Calculations on Sn4SeTe3 in C2/m with r2SCAN yield a mean Sn-site bond distance (CN = 6) of 3.142 Å.
Calculations on Sc2InGaO6 in R-3 (R-3-type order, 100% pairs of dissimilar atoms) with MACE-MPA-0 (machine-learned potential) yield a modulus of rigidity (Hill average) of 68.95 GPa, a Hill Young's modulus E_H of 182.1 GPa, a maximum zone-centre vibrational frequency of the computational cell of 652.5 1/cm, a relative energy vs. R3 ordering of 8.843 meV per atom, a Poisson's ratio (Voigt–Reuss–Hill average) of 0.321 and an isotropic aggregate V_P of 7.087 km s⁻¹.
Calculations on NiSi2 (nickel disilicide) in Fm-3m with PBE yield a DOS within ~0.2 eV of E_F of 0.304 states/eV per atom and an average electron speed at the Fermi level of 6.913 10⁵ m/s.
With rigid-ion Morse (force field), we obtain for orthorhombic barium titanate (under biaxial strain of -3% in the (001) plane) (remark: doubtful) a cell volume per atom of 12.3 Å3/atom. In experiments on unstrained BaTiO3 (Amm2), the volume is 12.87 Å³/atom (diffraction).